Computed values

At the PBEsol level, GeAl2 (space group P-3m1) shows a heat of formation of 0.09 eV/atom.

According to r²SCAN, ordered Ta0.75Nb0.25NO (space group Cm) (remark: doubtful) has a reciprocal of the direction-averaged inverse hole effective mass of 1.216 m₀.

At the PBEsol level, ordered Mg0.5Zn0.5Te (space group P3m1) shows a theoretical minimum direct band gap of 1.258 eV.

According to PET-OMat-S (machine-learned potential), Hf2MoN3 (space group Immm) has a heat of formation of -1.32 eV/atom.

According to PBEsol, NaNbS2 (space group P63/mmc) has a theoretical VBM–CBM gap of 0.57 eV.

In the lab, HfN (Fm-3m) shows a = 4.52 Å (experimental value quoted from Structure Reports) and a density of 13.8 g/cm³ (cubic, 298 K). At the PBEsol level, rock-salt hafnium nitride (space group Fm-3m) shows an a-axis length of 4.497 Å, a crystal density of 14.06 g/cm^3, an avg. NN distance rNN of 2.248 Å, a distance from hafnium to the closest atom in its first coordination shell of 2.248 Å and a longest Hf bond length in the first coordination shell of 2.248 Å.

At the PBE level, HfCo2PdSi4 (space group Pm) shows a heat of formation of -0.42 eV/atom.

In the lab, unstrained MgAl (phase not stated) shows a band gap of 0 eV (metallic, no gap). According to MS2, MgAl (space group R-3m) (+1% uniaxial strain along [1-100]) has a theoretical VBM–CBM gap of 0.00 eV.

In experiments on unstrained CaCN2 (R-3m), the volume is 14.54 Å³/atom (diffraction). At the PET-OMat-S (machine-learned potential) level, calcium cyanamide (space group R-3m) (under uniaxial strain of +2.4% in the [11-20] direction) shows a volume per atom of 15.1 Å^3/atom.

At the r²SCAN level, Nb4As3P (space group P1) (P1 order with 44% unlike pairs) shows a heat of formation of -0.87 eV/atom.

At the HSE06@PBE level, ordered Na0.5Li0.5AlO2 (space group C2221) shows a theoretical VBM–CBM gap of 5.83 eV.

At the rigid-ion Morse (force field) level, ordered Ge0.5Si0.5O2 (space group P63) (under uniaxial strain of +1.5% in the [0001] direction) (remark: doubtful) shows a volume per atom of 19.0 Å^3/atom.

At the PBE level, Cr3Te2Se (space group P-6m2) (on the lattice of V3Te2Se) shows a net magnetization of 1.81 μB/atom.

At the PBE level, cubic vacancy-ordered double perovskite rubidium hexaiodostannate (under biaxial strain of +2.4% in the (001) plane, other dimensions fixed) shows an avg. NN distance rNN of 3.208 Å, a distance from iodine to the closest atom in its first coordination shell of 2.904 Å and a longest I bond length in the first coordination shell of 2.915 Å.

According to PBE, PtNiCu2 (space group C2/m) (biaxial ε∥ = +3%, (010) plane) has a longest Ni bond length in the first coordination shell of 2.712 Å and a strain component in the direction normal to (010) of -2.039 %.

According to vdW-DF-C09, Ta2MnFe (space group P4/mmm) has a net magnetization of 0.18 μB/atom.

According to PBE, BaScGeH (space group P-6m2) (remark: without LO-TO splitting) has an ω_max(Γ) of 739 cm⁻¹.

According to PET-MAD-S 1.6 (machine-learned potential), NbW2MoSi8 (space group P2/m) (+0.75% biaxial strain in the (010) plane) has an energy difference ΔE with respect to the unstrained lattice of 1.846 meV/atom and a ⟨σ∥⟩ (tension positive) of 2.978 GPa.

At the r²SCAN level, ordered Mg0.5Cd0.25Zn0.25O (space group Cm) shows a volume per atom of 12.9 Å^3/atom.

At the MACE-MPA-0+D3(BJ) (machine-learned potential) level, NaBaZrBiO6 (space group P4/nmm) shows a frequency of the highest optical mode at Γ in the computed cell of 774.9 cm⁻¹ and a configurational energy (F-43m ordering taken as zero) of -9.520 meV/atom.

At the PBEsol level, ordered Ba0.5Sr0.5TiO3 (space group P4/mmm) (under uniaxial strain of +1.5% in the [001] direction) (remark: doubtful) shows a reciprocal of the direction-averaged inverse hole effective mass of 1.125 m₀.

According to MS2, LaAu (space group Cmcm) (-0.5% biaxial strain in the (001) plane) has a theoretical VBM–CBM gap of 0.00 eV.

At the revPBE+D3(BJ) level, Li3Zn (space group Fm-3m) shows a volume per atom of 14.1 Å^3/atom.

According to PBEsol, Cd2AsCl (space group R3m) has a volume per atom of 28.8 Å^3/atom.

According to PBE+D3(BJ), ordered CuCl0.5I0.5 (space group P4mm) has a me* of 0.25 m₀.

According to PET-OMAD-S (machine-learned potential), Li4AgAlSn2 (space group C2/m) (remark: without LO-TO splitting) has an ω_max(Γ) of 377 cm⁻¹.

According to r²SCAN, PdNiGeSi (space group Pmm2) has a mean density of states in a window of roughly ±0.2 eV centred on EF of 0.292 states/eV per atom and a mean Fermi velocity ⟨vF⟩ of 6.470 10⁵ m/s.

At the SevenNet-0 (machine-learned potential) level, ordered CdSe0.5S0.5 (space group Ima2) shows a heat of formation of -0.63 eV/atom.

Experiment gives InSe (P63/mmc) a band gap of 1.34 eV (single crystal, 17 K, optical absorption edge). According to PBE0, β-indium monoselenide has a theoretical minimum direct band gap of 1.782 eV.

At the r²SCAN level, KCoInF6 (space group Imma) shows a net magnetization of 0.33 μB/atom.

At the HSE06@PBE level, arsenic pentoxide (space group Fdd2) (under biaxial strain of +2.4% in the (100) plane, other dimensions fixed) shows a theoretical minimum direct band gap of 3.987 eV.

At the optB88-vdW level, ordered In0.5Ga0.5Te (space group R3m) shows a heat of formation of -0.34 eV/atom.